We ran r²SCAN on cubic Lu3TlC [Pm-3m] and found that its net magnetic moment μ is 0.00 Bohr magnetons per atom. We ran HSE on PrAlTeO6 [P-31c] (remark: 4f levels left out) and found that its theoretical band gap Eg is 5.59 eV. When the point defect N_O in zincite (zinc oxide) is calculated with r²SCAN, against HSE06's band edges, the donor ionisation energy (EC − ED) is 1.71 eV, the acceptor transition level relative to the valence band maximum is 1.57 eV, the distance of the deepest charge transition level from the closer band edge is 0.96 eV, the defect emission peak energy is 1.16 eV and the classical capture barrier is 0.82 eV. When monoclinic Ca2CoMoO6 [P21/c] is calculated with r²SCAN+U, the mean atomic volume is 11.6 Å³/atom. We ran r²SCAN+rVV10 on the (041) surface of YReB4 [Pbam] and found that its specific surface energy is 2.60 J m⁻². We ran GGA-PBEsol on the orthorhombic WNi3(011) surface [Pmmn] (non-spin-polarized) and found that its specific surface energy is 2.95 J m⁻². When orthorhombic Ag2MgIn2S5 [C2221] (elements: metals) is calculated with r²SCAN, the minimum site-exchange energy of two unlike atoms is 0.35 eV. When LaPO [Cmcm] is calculated with r²SCAN, the ΔEf is -2.54 eV atom⁻¹. We ran r²SCAN+U, at the ground state's structure on tetragonal LaCuOSe (lanthanum copper oxyselenide) [P4/nmm] and found that its estimated EC − E_5d(Ce³⁺) is -0.05 eV. When cubic Cs16ClF15 [Fm-3m] is calculated with HSE, the theoretical band gap Eg is 7.65 eV. We ran r²SCAN+U+rVV10 on monoclinic AgCuF3 [P21/c] and found that its maximum atomic magnetic moment μ_max is 0.79 Bohr magnetons, its magnetisation μ0M is 0.00 T and its energy of the lowest non-ferromagnetic order relative to the ferromagnetic state is -16 meV per magnetic atom. When monoclinic Sr2Mg(BO3)2 [C2/m] is calculated with r²SCAN, the high-frequency dielectric constant ε∞ (r2SCAN) is 3.02. We ran r²SCAN on the trigonal Ti2Rh3Cu(10-12) surface [P-3m1] and found that its specific surface energy is 2.40 J m⁻². We ran r²SCAN+rVV10 on orthorhombic SrPtIn2 [Cmcm] and found that its bulk modulus B0 is 64 GPa. When trigonal BiSb2Te3 [P-3m1] is calculated with HSE, the theoretical band gap Eg is 0.00 eV. We ran r²SCAN+rVV10 on the monoclinic TlNiS(100) surface [P21/c] (non-spin-polarized) and found that its specific surface energy is 0.30 J m⁻². We ran r²SCAN on the (0001) surface of V5Si3N [P63/mcm] and found that its WF is 3.73 eV. When cubic ZnMnF6 [Fm-3m] is calculated with HSE, the theoretical band gap Eg is 4.78 eV. When tetragonal BaGaN [P4/nmm] is calculated with HSE, the theoretical band gap Eg is 0.00 eV. We ran r²SCAN+rVV10 on orthorhombic Gd2AgSi3 [Fddd] and found that its weighted surface energy of the Wulff shape is 1.41 J m⁻², its flatness of the equilibrium crystal shape is 1.06, its Wulff shape elongation is 1.06, its Wadell sphericity of the Wulff polyhedron is 0.95 and its formation energy of a 5-nanometer particle is -0.453 eV atom⁻¹. When tetragonal Pd2Cu2H [P4/mmm] is calculated with r²SCAN+rVV10, the modulus of elasticity in shear is 63 GPa and the tensile modulus is 168 GPa. When the rhombohedral Bi3Sb(0001) surface [R-3m] is calculated with r²SCAN+rVV10, the specific surface energy is 0.31 J m⁻². We ran r²SCAN on Zn4Si2O7(OH)2·H2O [Imm2] and found that its mass per unit volume is 3.48 g cm⁻³, its energy relative to competing phases is 14 meV atom⁻¹ and its crystal binding energy relative to isolated atoms is 4.51 eV atom⁻¹. In the lab, it shows a density of 3.5 g/cm³ (hemimorphite). We ran HSE on zinc-blende InSb [F-43m] and found that its theoretical Eg (direct) is 0.37 eV and its bandgap calculated with spin–orbit coupling (SOC) is 0.11 eV. Measurements on InSb (F-43m) find a band gap of 0.17 eV (298 K, direct) and a band gap of 0.16 eV. We ran r²SCAN+rVV10 on tetragonal Ti2NbSi2 [P4/mbm] and found that its mass per unit volume is 5.33 g cm⁻³, its energy relative to competing phases is 21 meV atom⁻¹, its crystal binding energy relative to isolated atoms is 6.06 eV atom⁻¹ and its density of states at the Fermi energy is 0.44 per eV per atom. When trigonal Li4ZrTiN4 [P-3m1] is calculated with r²SCAN, the mean atomic volume is 9.4 Å³/atom. We ran a fit to the RPA's screening (on r²SCAN's bands) on rhombohedral Y4Ti3SnO14 [R-3m] and found that its inverse screening length is 1.43 Å⁻¹. When the point defect Ge_Bi in tetragonal Bi2PdO4 [P4/ncc] is calculated with the study of a defect in HSE06 (with r²SCAN's lattice and size correction), the HSE06 defect acceptor level above the VBM is 0.85 eV, the HSE06 trap depth of the deepest defect level, relative to the nearest band edge is 0.67 eV and the HSE06 depth of the Ge donor level below the CBM is 1.42 eV. When the orthorhombic LaAg2Bi2(131) surface [Cmcm] is calculated with r²SCAN+rVV10, the WF is 3.88 eV. When orthorhombic Li2GeO3 (lithium metagermanate) [Cmc21] is calculated with HSE06+D3, the ΔEf is -2.11 eV atom⁻¹. When PbCd2I6 [R-3] is calculated with r²SCAN+rVV10, the mass per unit volume is 5.78 g cm⁻³, the energy relative to competing phases is 9 meV atom⁻¹ and the crystal binding energy relative to isolated atoms is 2.32 eV atom⁻¹. When orthorhombic K2AgP [Cmcm] is calculated with r²SCAN+rVV10, the net magnetic moment μ is 0.00 Bohr magnetons per atom.